Within OFR2, TaRh2Al in P4/mmm is found to have a density of electronic states g(E) within roughly 0.2 eV on either side of the Fermi level of 0.497 states/eV per atom and an average v_F of 5.964 10⁵ m/s.

Within EAM (force field), Cu2AgAu in P2/m (on the lattice of Pd2AgAu) (remark: without LO-TO splitting) is found to have a maximum zone-center phonon frequency (no LO-TO splitting) of 175 cm-1.

Within optPBE-vdW, PH2F3 in Cmcm is found to have a frequency of the lowest Γ-point optical mode (negative values denote imaginary frequencies) of -37.36 cm-1.

MgYPdSi2 in F222 was studied in HSE06 hybrid DFT, where its calculated energy gap equals 0.00 eV.

TiCu2Al in Fm-3m was studied in DFT-LDA (remark: without LO-TO splitting), where its maximum zone-center phonon frequency (no LO-TO splitting) equals 297 cm-1.

Na3MoO3F3 in R3 was studied in r2SCAN meta-GGA, where its cell length a equals 5.591 Å, its unit-cell edge length c equals 14.54 Å, its density equals 3.416 g cm⁻³, its ⟨d_NN⟩ equals 2.020 Å, its shortest Na–X distance (X in the first shell) equals 2.246 Å and its longest center-to-vertex distance in the Na coordination polyhedron equals 2.465 Å. When Na3MoO3F3 (R3) is measured, a = 5.631, c = 14.546 Å (diffraction).

NaAgF6 in R-3 was studied in evGW@r²SCAN, where its calculated energy gap equals 6.78 eV.

Within r2SCAN meta-GGA, NaCaLuH6 in P-6 (at 10 GPa) is found to have a calculated smallest valence-to-conduction band gap at the same k-point of 4.113 eV.

Within r2SCAN meta-GGA, MgO in P42/mnm is found to have a volume per atom of 12.3 Å^3/atom. In experiments on MgO (Fm-3m), the volume is 9.44 Å³/atom (diffraction).

Ca2Mg3Ag in R-3m was studied in DFT (PBEsol), where its ρ_0λ along c equals 14.45 10⁻¹⁶ Ω m², its Voigt-Reuss-Hill Poisson ratio ν_VRH equals 0.273, its speed of sound (longitudinal, polycrystalline) equals 4.698 km/s, its S-wave velocity of the polycrystalline material equals 2.625 km/s and its θ_D from elastic constants equals 296.3 K.

Au3TaS4 in P-43m was studied in DFT-LDA, where its frequency of the lowest Γ-point optical mode (negative values denote imaginary frequencies) equals 32.23 cm-1.

Within PET-OMAD-S (machine-learned potential), Li3ScPd4 in Im-3m is found to have a S-wave velocity of the polycrystalline material of 2.129 km/s and a θ_D from elastic constants of 295.2 K.

Pd4Ag in C2/m was studied in r2SCAN meta-GGA, where its volume per atom equals 15.4 Å^3/atom.

Within MS1, ordered Al0.5Ga1.5S2Te in Cm is found to have an electron band mass of 0.45 m_0.

Within PET-OMAD-S (machine-learned potential), Na2SrPbBr6 in R3 (remark: without LO-TO splitting) is found to have a maximum zone-center phonon frequency (no LO-TO splitting) of 151 cm-1.

Within DFT-LDA, Y6C3Se2S in C2/m (+0.5% biaxial strain in the (001) plane) is found to have a calculated energy gap of 0.00 eV.

CuTiGe in I4/mmm was studied in r²SCAN+SOC, where its calculated energy gap equals 0.00 eV.

Cu2ZnBr4 in P-42m was studied in AM05, where its electron band mass equals 0.26 m_0.

SrCa2Zn2 in Cmmm was studied in HSE06 hybrid DFT (remark: without LO-TO splitting), where its maximum zone-center phonon frequency (no LO-TO splitting) equals 171 cm-1.

Within r2SCAN meta-GGA, B20 NiSi in P213 (-2.4% uniaxial strain along [001]) is found to have a density of electronic states g(E) within roughly 0.2 eV on either side of the Fermi level of 0.281 states/eV per atom, an E(ε) − E(0) of 1.503 meV per atom and an applied uniaxial stress (σ > 0 for tension) of -1.678 GPa.

Within r²SCAN+D3(BJ)-ATM, Mg2Zn3Se5 in I4/mmm is found to have a formation energy per atom of -0.90 eV per atom.

LuGaSe2 in R-3m was studied in PET-OMat-S (machine-learned potential), where its Hill shear modulus equals 25.95 GPa, its Young's modulus E in the Hill approximation equals 64.08 GPa, its C11 equals 78.20 GPa, its C12 equals 21.87 GPa, its C13 equals 24.44 GPa and its C33 equals 65.30 GPa.

Mg2AgInSe4 in I-42m (+1.5% biaxial strain in the (100) plane) was studied in PET-OMat-S (machine-learned potential), where its E(ε) − E(0) equals 1.495 meV per atom and its average in-plane stress (tensile positive) equals 0.567 GPa.

CsRbLi4I6 in C2/m was studied in PBEsol+D3(BJ) (remark: doubtful: it includes the strain energy of another functional's geometry), where its formation energy per atom equals -1.61 eV per atom.